First-principles data

InNiBr3 (Pnma) was studied in DFT (LDA), where its volume equals 23.6 Å3/atom. SrCaHf2O6 (Fm-3m) was studied in rSCAN (remark: doubtful: it includes the strain energy of another functional's geometry), where its ΔE_f equals -3.66 eV/atom. Within MACE-MPA-0 (machine-learned potential), TaZnB4 (Pmmm) (remark: doubtful: it relaxed to a cell whose proportions differ from the given one's by over 8%) is found to have a volume of 9.4 Å3/atom. Within DFT (PBEsol), SnGeSi (P3m1) is found to have a volume of 25.4 Å3/atom. Within DFT (PBE), HgGeAsBi (R3m) (with the lattice vectors of HgGeSbBi) is found to have a DOS within ~0.2 eV of E_F of 0.573 states/eV per atom and a mean Fermi velocity ⟨v_F⟩ of 3.273 10⁵ m/s. PbHfTa2Se8 (Cm) was studied in DFT (PBEsol), where its ΔE_f equals -0.60 eV/atom. Ti2Ta2Ru5Ni (P4mm) was studied in DFT (PBEsol), where its ΔE_f equals -0.40 eV/atom. Within DFT (PBE), double perovskite Cs2AgAsCl6 (Fm-3m) (-1.2% uniaxial strain along [001]) is found to have a volume of 29.4 Å3/atom. SnPtS3Se (P3m1) (under biaxial strain of +0.8% in the (0001) plane) was studied in optB88-vdW, where its E(ε) − E(0) equals 1.475 meV atom⁻¹ and its mean biaxial stress (tension positive) equals 1.313 GPa. K3CoZn2F9 (C2/m) was studied in PBE+U, where its volume equals 14.1 Å3/atom. Within DFT (PBEsol), TaWC2 (P4/mmm) (-0.75% biaxial strain in the (001) plane) is found to have a strain perpendicular to the (001) plane of 0.226 %. Within DFT (r2SCAN), CaCdHg6S8 (P-42m) is found to have a volume of 26.7 Å3/atom. Within PET-MAD-S 1.6 (machine-learned potential), Ga3NPSb (P3m1) is found to have a lowest ω_opt(Γ) (< 0 if imaginary) of 53.80 1/cm. Nb2Co3Ag (R-3m) (ε_[1-100] = -1%, uniaxial) was studied in DFT (PBE), where its mean lateral strain ε_lat equals 0.363 %. GeC (P-6m2) was studied in r²SCAN+D3(BJ), where its mass density equals 6.416 g/cm³, its avg. NN distance r_NN equals 2.226 Å, its lattice constant a equals 3.038 Å, its c-axis length equals 2.741 Å and its minimum Ge–neighbor distance d_min equals 2.226 Å. Within DFT (r2SCAN), a sheet of In2BiSbSe3Te3 (remark: doubtful) is found to have an EA of 5.14 eV. Within SCAN, VCrH (Cm) is found to have a calculated bandgap energy of 0.00 eV. ZrTi5 (P-6m2) (at a pressure of 20 GPa) was studied in EAM (force field), where its volume equals 16.2 Å3/atom. Sn3GeO8 (I-42m) (at 5 GPa) was studied in SevenNet-l3i5 (machine-learned potential), where its volume equals 11.0 Å3/atom. HfZrO4 (Pc) was studied in DFT (PBE), where its mass density equals 8.065 g/cm³, its avg. NN distance r_NN equals 2.077 Å, its lattice constant a equals 5.079 Å, its length of lattice vector b equals 5.297 Å, its c-axis length equals 5.108 Å and its lattice angle β of the conventional cell equals 90.22 degrees. A sheet of GaSe (in-plane strain: +2.25%, biaxial) was studied in DFT (r2SCAN), where its EA equals 4.03 eV. ZnSiN2 (P3m1) (under biaxial strain of +3% in the (11-20) plane) was studied in DFT (PBE), where its E(ε) − E(0) equals 19.59 meV atom⁻¹ and its mean biaxial stress (tension positive) equals 9.316 GPa. cubic double perovskite Sr2AlSbO6 (ε_[110] = +2.25%, uniaxial) was studied in DFT (PBE) (remark: without LO-TO splitting), where its highest Γ-point phonon frequency equals 767 1/cm. In the lab, unstrained AgCl (Fm-3m) shows a smallest direct gap of 5.15 eV. rock-salt AgCl (+2% biaxial strain in (001), no Poisson relaxation) was studied in GW (G0W0 from LDA), where its calculated direct band gap equals 4.834 eV. HfZr3C4 (Pm-3m) (ε_[111] = +1%, uniaxial) was studied in WC, where its DOS within ~0.2 eV of E_F equals 0.135 states/eV per atom. In the lab, Ba2NdNbO6 (C2/m) shows a volume of 15.69 Å³/atom (diffraction). monoclinic double perovskite Ba2NdNbO6 (C2/m) was studied in SevenNet-0 (machine-learned potential), where its volume equals 16.4 Å3/atom. Within HSEsol, AgYOS (Pmm2) is found to have a calculated direct band gap of 2.070 eV. Within DFT (PBEsol), ScCu2 (I4/mmm) is found to have a mass density of 6.531 g/cm³, an avg. NN distance r_NN of 2.645 Å, a lattice constant a of 3.254 Å, a c-axis length of 8.261 Å and a Cu-site bond length averaged over the 10 nearest neighbours of 2.691 Å. InZnSiN3 (Cc) (under biaxial strain of +2.4% in the (001) plane) was studied in GW (G0W0 from PBE), where its calculated bandgap energy equals 2.42 eV. BeZnSe2 (P3m1) (applied [0001]–[11-20] shear of +1.5%) was studied in DFT (PBE), where its E(ε) − E(0) equals 0.433 meV atom⁻¹ and its shear stress component equals 0.453 GPa. Within rSCAN, TaTi3Si2Ge2 (Pmmm) is found to have a DOS within ~0.2 eV of E_F of 0.542 states/eV per atom. Within DFT (r2SCAN), Al2PAs (P-4m2) is found to have a volume of 21.6 Å3/atom.